r²SCAN+D3(BJ) run on SnZnO2 in No. 99 finished: theoretical lowest direct bandgap = 2.072 eV
HSE06@PBE run on Zn8S7Te in No. 156, +1.2% uniaxial strain parallel to [11-20] finished: theoretical lowest direct bandgap = 0.939 eV
PBEsol0 run on CdZnSSe in No. 156 finished: theoretical lowest direct bandgap = 2.311 eV [experiment: Cd0.5Zn0.5S0.5Se0.5 (wurtzite, P63mc): band gap 2.43 eV (film, 300 K, optical transmission)]
GGA-PBEsol run on BAlN2 in No. 115 finished: theoretical lowest direct bandgap = 2.906 eV
GW (G0W0@PBEsol) run on GeSiO4 in Cmmm, +3% biaxial strain in the (001) plane finished: theoretical lowest direct bandgap = 5.132 eV
HSE run on Cu2InGaO4 in No. 44 finished: theoretical lowest direct bandgap = 2.075 eV
GGA-PBEsol run on RbLaSn2O6 in No. 123, +1.5% (100) biaxial strain, out-of-plane dimension fixed finished: theoretical lowest direct bandgap = 1.472 eV
LDA run on ScGaAl2N4 in No. 111 finished: theoretical lowest direct bandgap = 3.421 eV
GGA-PBE run on ZnPtF6 in No. 148 finished: theoretical lowest direct bandgap = 1.968 eV
rev-vdW-DF2 run on YbGePCl in No. 160 (remark: 4f levels left out) finished: theoretical lowest direct bandgap = 1.328 eV
LDA run on Ta3SbO10 in No. 25 finished: theoretical lowest direct bandgap = 2.136 eV
r²SCAN run on HfPtSe4 in No. 11 finished: theoretical lowest direct bandgap = 0.828 eV